Computed values

crystal  space group  system  method  remark  theoretical band-gap energy [eV]  lab value
NaBiSSe  I41md  -1% biaxial strain in the (110) plane  HSE06@PBE  doubtful: the k-points may have missed a band edge, or a crossing of bands  1.02  -
α-Sr₂VO₄  -  (110) in-plane biaxial strain of +0.75%  r2SCAN meta-GGA  -  0.00  Sr2VO4 (I4/mmm): band gap 0.2 eV (film, optical conductivity)
Mg₃H₄O₅  P3̄m1  -1% strain applied along the [11̄00] axis  r²SCAN+rVV10  -  4.86  -
CdI2  -  sheet  PBE0@PBE  -  4.12  -
HfPtGe  F4̄3m  lattice fixed to that of TiPtGe  HSE06 hybrid DFT  -  1.83  -
NaLiS2  P3m1  +0.5% biaxial strain in the (0001) plane  HSE06@PBE  -  2.29  -
ZrPtS₄  P2/c  at 4 GPa  r²SCAN+D3(BJ)-ATM  -  0.61  -
cubic diamond (C)  -  -  HSE06@PBE  -  5.28  band gap 5.47 eV (diamond, 300 K)
Pb₂HfTiO₆  Imm2  -  HSE06 hybrid DFT  -  3.85  -
CoB  Pnma  at 20 GPa  DFT-LDA  -  0.00  CoB (Pnma) at ambient pressure: band gap 0 eV (a metal, no gap)
YAlN₂  R3̄m  at 12 GPa  DFT (PBEsol)  -  0.38  -
SnSiO₄  P2₁  at 2.5 GPa  HSE06@PBE  -  4.02  -
LaRhSi₃  I4mm  sheared by +1.2% between the [100] and [001] axes  DFT (PBE)  -  0.00  unstrained LaRhSi3 (I4mm): band gap 0 eV (a metal, no gap)
ZnSnCTe  I212121  +2% biaxial strain in the (001) plane, other dimensions held  DFT (PBE)  -  0.00  -
SnPbCd2Zn4Te8  Pm  +1.2% biaxial strain in the (010) plane  revTPSS  -  0.91  -
SnSb₂Te₄  -  freestanding sheet, -1% in-plane biaxial strain  PBE+SOC  -  0.39  -
Ba₃ZnP₂Se  P4/mmm  -  DFT (PBEsol)  -  0.20  -
O3-NaCoO2  R-3m  -  vdW-DF-cx  -  0.73  -
BiSb3SeTe5  R3m  +0.75% shear strain between [100] and [010]  PBE+D4  doubtful: the gap is so narrow that the bands may be crossed or inverted  0.08  -
GaS  R3m  lattice fixed to that of GaSe  DFT-LDA  -  0.61  GaS (3-layer polytype, R3m): band gap 2.53 eV (nanostructure, optical)
InGaAl2O6  R3  -  DFT (PBE)  -  2.87  -
SnSi₁₁  Cm  at 2 GPa  HSE06 hybrid DFT  doubtful: the step to a band edge, which was taken from another method's bands, may not hold here  0.56  -
Pb2ZrTiO6  I4mm  +2% biaxial strain in the (100) plane, other dimensions held  HSEsol  -  3.55  -
Hf₂SSeTe₂  P3m1  P3m1-ordered, unlike-pair fraction 20%  optB88-vdW  -  0.00  -